r²SCAN+rVV10 predicts that TlSe-type TlInTe2 has a unit-cell edge length a of 8.525 Å and a lattice constant c of 7.220 Å. In experiments on it, a = 8.494, c = 7.181 Å (diffraction). revPBE gives Ca4LaO(BO3)3 in Cm, #8 a unit-cell edge length a of 8.277 Å, a b of 16.371 Å, a lattice constant c of 3.689 Å and a unit cell parameter beta of 101.52 degrees. In experiments on it, a = 8.168, b = 16.081, c = 3.63 Å (X-ray diffraction, on the paper's own axes).